Simulation summary

Task: estimate the SevenNet-0 (machine-learned potential) result for YbMg2Bi2 intermetallic [P-3m1, no. 164] ((0001) biaxial strain, ε = +2.4%) (remark: without LO-TO splitting).
Answer: highest Γ-point phonon frequency 177 cm⁻¹

Q: What does PBE give for 2H-NbLiS2 [P63/mmc, no. 194] (remark: without LO-TO splitting)?
A: The highest Γ-point phonon frequency is 444 cm⁻¹.

Task: estimate the PET-OMat-S+D3(BJ) (machine-learned potential) result for Sb2S3 [R-3m, no. 166] ((0001) biaxial strain, ε = +2.4%) (remark: without LO-TO splitting).
Answer: highest Γ-point phonon frequency 268 cm⁻¹

Task: estimate the PBEsol result for FeMn intermetallic [Pm-3m, no. 221] (at 10 GPa) (remark: without LO-TO splitting).
Answer: highest Γ-point phonon frequency 279 cm⁻¹

Q: What does PBEsol give for alpha-rhombohedral B (remark: without LO-TO splitting)?
A: The highest Γ-point phonon frequency is 1183 cm⁻¹.

Q: What does PBE give for the lead tin sulfide PbSnS2 [R-3m, no. 166] (at the lattice parameters of PbSnSe2) (remark: without LO-TO splitting)?
A: The highest Γ-point phonon frequency is 197 cm⁻¹.

Task: estimate the PET-OMat-S (machine-learned potential) result for Ga3PAsSb [P3m1, no. 156] (at the lattice parameters of In3PAsSb) (remark: without LO-TO splitting).
Answer: highest Γ-point phonon frequency 263 cm⁻¹

Task: estimate the GFN1-xTB (tight binding) result for HfTi3V2N6 [Pmm2] (remark: without LO-TO splitting).
Answer: highest Γ-point phonon frequency 599 cm⁻¹

Task: estimate the PBEsol result for ordered Hf0.5Zr0.5N [P4/mmm, no. 123] (remark: without LO-TO splitting).
Answer: highest Γ-point phonon frequency 520 cm⁻¹

Q: What does r2SCAN give for BaHg intermetallic [Pm-3m, no. 221] (remark: without LO-TO splitting)?
A: The highest Γ-point phonon frequency is 72 cm⁻¹.

Q: What does SevenNet-l3i5 (machine-learned potential) give for In2GaPAs2 [P3m1] (+1% uniaxial strain along [0001]) (remark: without LO-TO splitting)?
A: The highest Γ-point phonon frequency is 326 cm⁻¹.

Q: What does PBEsol give for SnGe [P63mc] (remark: without LO-TO splitting)?
A: The highest Γ-point phonon frequency is 233 cm⁻¹.

Task: estimate the PBE result for ZrSiO4 [P2/c, no. 13] (remark: without LO-TO splitting).
Answer: highest Γ-point phonon frequency 890 cm⁻¹
As measured, ZrSiO4 (zircon, tetragonal, I41/amd) has a highest zone-centre phonon of 1008 cm⁻¹ (Raman spectroscopy).

Task: estimate the PBEsol result for In2Si2O7 [C2/m] (remark: without LO-TO splitting).
Answer: highest Γ-point phonon frequency 1131 cm⁻¹
In experiments on In2Si2O7 (C2/m), the highest zone-centre phonon is 1175 cm⁻¹ (infrared spectroscopy).

Task: estimate the PBEsol result for the copper gallium sulfide CuGaS2 [P63/mmc, no. 194] (remark: without LO-TO splitting).
Answer: highest Γ-point phonon frequency 460 cm⁻¹
Experimentally, CuGaS2 (chalcopyrite, I-42d) has a highest zone-centre phonon of 372 cm⁻¹ (Raman spectroscopy).

Task: estimate the PBEsol result for NaHS [P21/m, no. 11] (strained +1.8% in shear between [001] and [010]) (remark: without LO-TO splitting).
Answer: highest Γ-point phonon frequency 2499 cm⁻¹